First-principles data

compound & space group & system & theory & remark & V/N [Å³/atom] & experimental value \\
\hline
trigonal HfAl$_2$C$_2$ & P3m1, #156 & - & PET-OMat-S (machine-learned potential) & - & 13 & - \\
orthorhombic Hf$_2$SnGeO$_8$ & Pmmn, #59 & - & DFT-r2SCAN & - & 12 & - \\
tetragonal Zr$_2$W$_3$TiC$_6$ & P4mm, #99 & ε$_{biax}$ = +1% in the (100) plane & DFT-PBEsol & - & 11 & - \\
monoclinic Pd$_3$Se$_4$ & C2/m, #12 & -1% [100] uniaxial strain & DFT-HSE06 & - & 19 & - \\
rhombohedral Pb$_7$Se$_3$Te$_4$ & R-3m, #166 & R-3m-ordered, unlike-pair fraction 43% & DFT-PBEsol & - & 31 & - \\
SnO & Pmn21 & - & MACE-MPA-0+D3(BJ) (machine-learned potential) & - & 19 & SnO (P4/nmm): volume = 17.48 Å³/atom (diffraction) \\
monoclinic Al$_2$NP & Cm, #8 & - & PET-OMat-S (machine-learned potential) & - & 15 & - \\
K2Tl3 & I4/mmm & - & PET-OMat-S (machine-learned potential) & - & 42 & - \\
orthorhombic Ti$_2$Pd$_2$AlSb & Ama2, #40 & at p = 2.5 GPa & DFT-PBEsol & - & 18 & - \\
monoclinic CuAgIn$_2$S$_3$Te & Cm, #8 & - & DFT-HSE06 & - & 25 & - \\
PbTiO3 & Amm2 & - & DFT-PBEsol & - & 12 & PbTiO3 (P4mm): volume = 12.66 Å³/atom (90 K, diffraction) \\
KCN & R3m & at 10 GPa & TM & - & 15 & - \\
tetragonal KLaZrSnO$_6$ & I-4, #82 & - & DFT-r2SCAN & - & 14 & - \\
cubic Li$_2$MoSe$_4$ & Fd-3m, #227 & - & DFT-r2SCAN & - & 23 & - \\
tetragonal La$_2$S$_2$Te & I4/mmm, #139 & - & MACE-MPA-0 (machine-learned potential) & - & 31 & - \\
tetragonal Hf$_3$FeRh$_2$ & P4/mmm, #123 & ε$_{biax}$ = +2.4% in the (001) plane & DFT-PBEsol & - & 16 & - \\
Cd2HgZnS4 & Cm & - & DFT-r2SCAN & - & 24 & - \\
Mn3Pd4In & I4/mmm & - & PET-OMat-S (machine-learned potential) & not the ground state & 16 & - \\
monoclinic WMo$_2$VO$_8$ & P2/m, #10 & - & DFT-r2SCAN & - & 11 & - \\
tetragonal La$_{10}$Ag$_8$ZnCu & I4/mmm, #139 & - & DFT-PBEsol & - & 26 & - \\
tetragonal ZrPt$_8$ & I4/mmm, #139 & - & BEEF-vdW & - & 16 & - \\
monoclinic Ca$_4$GeTe$_2$S$_3$ & C2, #5 & -2.4% [100] uniaxial strain & SevenNet-l3i5 (machine-learned potential) & - & 27 & - \\
orthorhombic Mg$_2$HgS$_2$Te & Cmc2$_1$, #36 & - & DFT-r2SCAN & - & 27 & - \\
double perovskite Sr$_2$AlNbO$_6$ & - & ε$_{biax}$ = +2.25% in the (111) plane & r2SCAN+rVV10 & - & 12 & - \\
Cu2AlBS4 & C2 & - & DFT-PBEsol & - & 16 & - \\
GaBN2 & P-6m2 & - & BEEF-vdW & doubtful: it relaxed to a cell whose proportions differ from the given one's by over 8% & 15 & - \\
hexagonal Ta$_4$SnC$_2$Se & P-6m2, #187 & - & DFT-r2SCAN & - & 15 & - \\
tetragonal Sr$_2$AlBiO$_6$ & I4/m, #87 & - & DFT-r2SCAN & - & 13 & - \\
Sc2CrAuC & Cmmm & spins parallel & WC & - & 15 & - \\
KRb5Ag2Br4 & C2/m & - & DFT-HSE06 & - & 44 & - \\
alpha-Sr$_2$VO$_4$ & - & ε$_{biax}$ = -0.5% in the (100) plane & DFT-PBEsol & - & 13 & unstrained Sr2VO4 (I4/mmm): volume = 13.22 Å³/atom (diffraction) \\
hexagonal Ti$_4$AlC$_2$Se & P-6m2, #187 & - & OFR2 & - & 14 & - \\